Cl4Hf2STe3 (Cm); rev-vdW-DF2; atomic volume: 26.6 A^3/atom
CoGaPtTi (I-4m2); PBEsol; atomic volume: 13.3 A^3/atom
W2Ru4IrPt (Amm2); PBEsol; atomic volume: 14.1 A^3/atom
Ag3KTe2 (C2/m); PBEsol; atomic volume: 26.6 A^3/atom; vs lab value: volume 27.66 Å³/atom (diffraction)
Nb5Te4 (I4/m); PBEsol; atomic volume: 21.3 A^3/atom; vs lab value: volume 21.63 Å³/atom (diffraction)
AlCs2FH4 (P4/mmm); PBEsol; atomic volume: 19.4 A^3/atom
Co2Cr (Cmcm); MACE-MPA-0 (machine-learned potential); atomic volume: 10.6 A^3/atom
CoNi4RhSi6 (I4/mmm); r2SCAN; atomic volume: 11.2 A^3/atom
ordered Mg0.75Zn0.25Se (I-42m); PET-OMat-S (machine-learned potential); atomic volume: 26.1 A^3/atom
NbNi8 (I4/mmm); MACE-MPA-0 (machine-learned potential); atomic volume: 11.6 A^3/atom
GaRhZn2 (P21/m); PBEsol; atomic volume: 13.8 A^3/atom
Ir3Si2 (P-3m1); r2SCAN+SOC; atomic volume: 14.1 A^3/atom
Br3CeCs2I3 (P1); r2SCAN; atomic volume: 43.6 A^3/atom
MnNb8 (I4/mmm); PBEsol; atomic volume: 16.7 A^3/atom
VW3 (Immm); HSE06; atomic volume: 15.1 A^3/atom
ScInCrF6 (C2); PBEsol; atomic volume: 17.5 A^3/atom
BiInTe (Pnma); PBEsol; atomic volume: 33.2 A^3/atom
CHf3N2Zr (R3m); r2SCAN; atomic volume: 13.7 A^3/atom
Al2GaIn3P6 (C222); PET-OMAD-S (machine-learned potential); atomic volume: 22.7 A^3/atom
BaCa2Mg (P4/mmm); r2SCAN; atomic volume: 42.5 A^3/atom
MoIrAl (Imma); GAM; atomic volume: 14.7 A^3/atom
CdPb2SSe2 (C2); PBEsol (remark: doubtful: it relaxed to a cell whose proportions differ from the given one's by over 8%); atomic volume: 25.4 A^3/atom
Sr2Na4SeS3 (Cm); r2SCAN; atomic volume: 25.3 A^3/atom
Cu2GeMgSe4 (I-42m); r2SCAN+D3(BJ); atomic volume: 22.2 A^3/atom